DFT results

Formula & Symmetry & System & Theory & Remark & Result & measured \\
\hline
MAX-phase Mo₂GaC & - & biaxial ε_∥ = +0.75%, (0001) plane & GGA-PBEsol & - & atomic volume 13.1 Å3/atom & - \\
kesterite Cu₂ZnGeSe₄ & - & biaxial ε_∥ = -4.5%, (100) plane & LDA & - & calculated bandgap energy 0.00 eV & unstrained Cu2ZnGeSe4 (I-4): band gap 1.38 eV (powder, diffuse reflectance) \\
B2 VRu & No. 221 & biaxial ε_∥ = +2%, (001) plane & r²SCAN & - & atomic volume 13.6 Å3/atom & unstrained VRu (Pm-3m): volume 13.50 Å³/atom (diffraction) \\
HfO₂ & No. 137 & +3% [100] uniaxial strain, lateral dimensions fixed & GGA-PBE & - & lowest q = 0 optical phonon frequency ν_opt (minus sign if imaginary) -102.1 cm-1 & - \\
PtNiSi₂ & No. 6 & - & PET-OMAD-S (machine-learned potential) & - & atomic volume 13.4 Å3/atom & - \\
ordered Ti₁.₅Zr₁.₅C₂ & No. 156 & - & r²SCAN & - & enthalpy of formation -0.81 eV/atom & - \\
ordered Hf₀.₇₅Zr₀.₂₅O₂ & No. 71 & - & GGA-PBE & - & enthalpy of formation -3.51 eV/atom & - \\
Mg4Zn3O7 & Cm & +3% uniaxial strain along [001] & GGA-PBEsol & - & calculated bandgap energy 2.33 eV & - \\
M'-YTaO₄ & - & biaxial ε_∥ = +2%, (100) plane & GGA-PBE & - & calculated bandgap energy 4.06 eV & YTaO4 (P2/c): optical gap 5.1 eV (at an unstated temperature, from absorption and luminescence, on a powder) \\
ordered GaSe₀.₂₅S₀.₇₅ & No. 156 & - & r²SCAN & doubtful: it includes the strain energy of another functional's geometry & enthalpy of formation -0.76 eV/atom & - \\
TaWSe₄ & No. 187 & biaxial ε_∥ = +0.5%, (0001) plane & rev-vdW-DF2 & - & density of states within about 0.2 eV of the Fermi energy 0.437 states/eV per atom; elastic strain energy 0.636 meV per atom; average in-plane normal stress (+ tensile, − compressive) 1.043 GPa & - \\
InGa₃As₂Sb₂ & No. 35 & biaxial ε_∥ = -1%, (001) plane & GGA-PBE & - & elastic strain energy 1.525 meV per atom; average in-plane normal stress (+ tensile, − compressive) -0.827 GPa & - \\
MgPbO₂ & No. 99 & at the lattice parameters of MgSnO₂ & LDA & - & harmonic average of the effective mass of holes over crystal directions 1.023 mₑ & - \\
WMo3S7Te & P3m1 & +1% biaxial strain in the (0001) plane & HSE06@PBE & - & calculated bandgap energy 0.81 eV & - \\
Li₂O & No. 225 & biaxial ε_∥ = -1.6%, (111) plane & GW (G₀W₀@PBE) & - & calculated lowest direct bandgap 8.011 eV & - \\
LaAuAl3 & I4mm & on the lattice of LaCuAl3 & GGA-PBE & - & ρ_0λ along c 22.88 10⁻¹⁶ Ω m² & - \\